Formula; Symmetry; System; Theory; Remark; Result; measured
LiNbRhAl; F-43m; -; r2SCAN; doubtful: the gap is so narrow that the bands may be inverted; electron effective mass 0.24 m₀; -
LiTlTiF6; P312; +1.5% (0001) biaxial strain; HSE06; -; theoretical energy band gap 5.15 eV; -
PdZn4; Immm; in the PdCu4 lattice; HSE06; -; theoretical energy band gap 0.00 eV; -
Fe2Ni9Pb; P4/mmm; -; r2SCAN+rVV10; -; volume per atom 11.6 A^3/atom; -
SrPd2AsP3; Imm2; +1.6% (010) biaxial strain; PET-OMat-S (machine-learned potential); -; volume per atom 21.1 A^3/atom; -
NbPtSe3Te; Cm; -; rev-vdW-DF2; -; heat of formation -0.48 eV/atom; -
URuSn5; P4/mmm; -; PBEsol; -; minimum optical phonon frequency ω_min at the Γ point (imaginary modes negative) 59.39 cm-1; -
BaBPO5; P3221; -; LDA; -; heat of formation -3.08 eV/atom; -
Pb4SSe2Te; F222; -1.5% (110) biaxial strain; r2SCAN; -; "E_strain 4.222 meV atom⁻¹; mean in-plane stress σ_∥ (positive = tensile) -1.505 GPa"; -
ScZn3AlO6; R3m; -; LDA; -; theoretical energy band gap 2.28 eV; -
Cu3Al; P63/mmc; -; r2SCAN; -; volume per atom 12.1 A^3/atom; -
InGe2Te3; Immm; +3% biaxial strain parallel to (001), zero out-of-plane strain; HSE06; -; near-Fermi-level density of states (DOS, window half-width ≈ 0.2 eV) 0.330 states/eV per atom; -
BaPd2Ga; R-3m; -1.5% biaxial strain in the (0001) plane; PBEsol; -; volume per atom 22.6 A^3/atom; -
BaPtGe2; R-3m; -; r2SCAN; -; "a 4.279 angstrom; lattice parameter c 17.89 angstrom; density 8.385 g/cm³; mean distance to the closest neighbouring atom 2.770 angstrom"; -
C8H4N2Se2; P21/c; pressure: 0.5 GPa; r2SCAN+D3(BJ)-ATM; -; theoretical energy band gap 2.92 eV; -
calcite-type indium borate; -; ε_[1-100] = +2%, uniaxial; PET-OMat-S (machine-learned potential); -; volume per atom 11.0 A^3/atom; unstrained InBO3 (R-3c): volume 10.36 Å³/atom (296 K, diffraction)
Ba2MnZn2As2O2; I4/mmm; opposite spins on successive (001) layers; r2SCAN; doubtful: it includes the strain energy of another functional's geometry; energy relative to the FM-initialized state -1.29 meV per Mn atom; -
Sr2ScAuO6; Fm-3m; -; HSE06+BSE; -; E_B of the lowest-lying direct exciton 0.915 eV; -
BaSrZr2O6; Pmma; Pmma ordering, 33% unlike pairs; PBEsol; -; volume per atom 14.2 A^3/atom; -
Zr3B2; P4/mbm; -; rev-vdW-DF2; -; heat of formation -0.49 eV/atom; -
Sc6C; P-31m; -; r2SCAN; doubtful; mean distance to the closest neighbouring atom 2.261 angstrom; -
K3AsS4; I-42m; -; r2SCAN; -; "density 1.880 g/cm³; mean distance to the closest neighbouring atom 2.540 angstrom; a 6.921 angstrom; lattice parameter c 11.81 angstrom; ⟨d⟩ from the K site to its 4 NNs 3.156 angstrom"; -
xenon tetrafluoride; I4/m; shear strain of +3% between the [001] and [110] directions; TASK; -; theoretical direct band gap 4.618 eV; -
UCuAs2; P4/nmm; +0.5% (001) biaxial strain; PBEsol; -; "near-Fermi-level density of states (DOS, window half-width ≈ 0.2 eV) 1.659 states/eV per atom; spin polarization near E_F 80.92 %; E_strain 0.384 meV atom⁻¹; mean in-plane stress σ_∥ (positive = tensile) 0.797 GPa"; -
Co3NiGe4; C2/m; -; r2SCAN; -; θ_D from the mean sound velocity 456.6 K; -
rubidium calcium chloride; P4/mbm; -; PBE0; -; theoretical energy band gap 7.20 eV; -
Ba2SrIn2As4; C2/m; +2.4% (001) biaxial strain; HSE06; -; "a 17.16 angstrom; cell length b 4.457 angstrom; lattice parameter c 7.789 angstrom; density 5.258 g/cm³; mean distance to the closest neighbouring atom 2.866 angstrom; shortest In nearest-neighbour distance 2.606 angstrom"; -
SnGeS2Se2; Cm; +1% (100) biaxial strain; HSE06+D3; -; "d_max from Ge to its first coordination shell 2.556 angstrom; (100) out-of-plane strain -0.692 %"; -
Sc2TaCo; Imm2; +1% (010) biaxial strain; r2SCAN+rVV10; -; volume per atom 18.2 A^3/atom; -
La2RhPdB2N2; C222; -; HSE06; -; theoretical energy band gap 0.00 eV; -
In5P3Sb2; Imm2; +3% (001) biaxial strain; PBEsol; -; volume per atom 29.4 A^3/atom; -
Zr3NiO; Cmcm; -; PBEsol; -; volume per atom 15.6 A^3/atom; -